Computed values

- tetragonal Al$_3$NAs$_2$ (I$\bar{4}$m2): revM11 computed bandgap energy 5.68 eV
- tetragonal AgCuAl$_4$ intermetallic (P4/mmm): WC (remark: doubtful: it includes the strain energy of another functional's geometry) ΔH$_f$ -0.13 eV per atom
- rhombohedral Pb$_3$Sn$_2$Se$_2$Te$_3$ (R3m): r2SCAN+rVV10 electron effective mass m* 0.13 m_e
- LT-PtTiGe, uniaxially strained by -1% along [001]: LDA volume per atom 17.0 Å³ per atom
- ZnCdHg2S4 (I-4): PBEsol+D3(BJ) ΔH$_f$ -0.52 eV per atom
- cubic double perovskite TaScBa$_2$O$_6$: GGA-PBEsol softest optical mode frequency at q = 0 (negative if unstable) 84.76 cm⁻¹, isotropic average of the lattice thermal conductivity tensor at room temperature 6.081 W/(m K), orientation-averaged phonon thermal conductivity at room temperature for isotopically pure material 6.102 W/(m K)
- cubic cesium calcium iridium hydride (CsCaIrH$_6$) (F$\bar{4}$3m): LDA electron effective mass m* 0.98 m_e
- orthorhombic TiTaCu$_4$ intermetallic (Immm): r2SCAN+D3(BJ)-ATM electronic DOS in a window of about ±0.4 eV centered on the Fermi energy 0.391 states/eV per atom
- tetragonal La$_6$InAgZn$_4$ intermetallic (I4/mmm), uniaxially strained by +2.4% along [001]: vdW-DF2 volume per atom 30.4 Å³ per atom
- tetragonal Pb2HgSnTe4 (P4mm): vdW-DF3-opt2 computed bandgap energy 0.00 eV
- B5N2P2As (Imm2): LDA computed lowest direct band-gap energy E$_{dir}$ 0.745 eV
- Cu4SSeTe2 (P3m1, #156), +1% biaxial strain in the (10-10) plane: r²SCAN softest optical mode frequency at q = 0 (negative if unstable) 35.47 cm⁻¹
- rhombohedral beryllium magnesium zinc telluride (BeMg$_2$Zn$_2$Te$_5$) (R3m), +2.4% [1$\bar{1}$00] uniaxial strain, lateral dimensions fixed: HSE computed bandgap energy 2.50 eV
- 8H-silicon carbide, at a pressure of 7.5 GPa: GFN1-xTB (tight binding) volume per atom 10.9 Å³ per atom; vs experiment: SiC (8-layer polytype, P63mc) at ambient pressure: volume 10.34 Å³/atom (diffraction)
- trigonal B$_6$P$_2$AsSb$_3$ (P3m1): GGA-PBEsol (remark: without LO-TO splitting) maximum zone-center phonon frequency (no LO-TO splitting) 762 cm⁻¹
- LaAl3 (Pmmn): optB86b-vdW ΔH$_f$ -0.42 eV per atom; vs experiment: LaAl3 (P63/mmc): formation enthalpy -176 kJ/mol (powder, direct calorimetry)
- rhombohedral beryllium manganese oxide (BeMn$_3$O$_6$) (R3): HSE volume per atom 9.8 Å³ per atom
- MnPd2Sn (Fm-3m): r2SCAN+SOC net magnetic moment μ 1.09 μ_B/atom; vs experiment: saturation moment per atom 1.06 μB (L21, spontaneous magnetisation at 4.2 or 5 K)
- trigonal Al$_5$GaPAs$_5$ (P3m1), (0001) biaxial strain, ε = +2.4%: DD-r2SCANH computed bandgap energy 2.00 eV
- trigonal hafnium tin sulfide (Hf$_2$SnS$_6$) (P$\bar{3}$m1): rVV10 (remark: without LO-TO splitting) maximum zone-center phonon frequency (no LO-TO splitting) 339 cm⁻¹
- Fe5Co (Cmmm): v2-sregTM net magnetic moment μ 2.39 μ_B/atom
- hexagonal yttrium hafnium boride (YHfB$_4$) (P6/mmm): LDA ΔH$_f$ -0.89 eV per atom
- tetragonal magnesium zinc oxide (MgZn$_2$O$_3$) (I4/mmm), (001) biaxial strain, ε = +2.25%: r²SCAN length of lattice vector a 3.076 Å, c 12.48 Å, mass per unit volume 5.709 g/cc, mean NN distance 2.076 Å, shortest Zn–neighbor distance in the first coordination shell 2.082 Å, maximum first-shell bond length around zinc 2.175 Å
- rhombohedral magnesium hafnium arsenide (MgHfAs$_2$) (R$\bar{3}$m): GGA-PBEsol softest optical mode frequency at q = 0 (negative if unstable) 110.6 cm⁻¹
- trigonal B$_7$AlN$_4$P$_4$ (P3m1): r²SCAN volume per atom 9.4 Å³ per atom
- cubic cerium tin oxide (Ce$_3$SnO$_8$) (Pm$\bar{3}$m): GGA-PBEsol (remark: doubtful: the cell and its end members may not have kept one structure) ΔH$_{mix}$ relative to CeO$_2$ (Fm$\bar{3}$m) and SnO$_2$ (Fm$\bar{3}$m) 88.93 meV/atom
- monoclinic Pt$_2$K$_4$S$_2$TeSe (Cm): HSE computed lowest direct band-gap energy E$_{dir}$ 2.493 eV
- tetragonal ordered In$_{0.8}$Al$_{0.2}$Sb (I$\bar{4}$m2), +1.5% [110]/[001] shear strain: r²SCAN mean NN distance 2.787 Å, shortest In–neighbor distance in the first coordination shell 2.821 Å, maximum first-shell bond length around indium 2.840 Å
- Pd2Al (I4/mmm): GGA-PBEsol (remark: without LO-TO splitting) maximum zone-center phonon frequency (no LO-TO splitting) 319 cm⁻¹
- monoclinic strontium tin sulfide (Sr$_2$SnS$_4$) (P2$_1$/m): rev-vdW-DF2 electron effective mass m* 0.38 m_e
- rhombohedral Sb$_4$S$_3$SeTe$_2$ (R3m): PET-MAD-S 1.6+D3(BJ) (machine-learned potential) volume per atom 27.3 Å³ per atom
- orthorhombic AuPd$_3$In$_2$ intermetallic (Amm2), using the AuAg$_3$In$_2$ cell parameters: r2SCAN+SOC electronic DOS in a window of about ±0.2 eV centered on the Fermi energy 0.427 states/eV per atom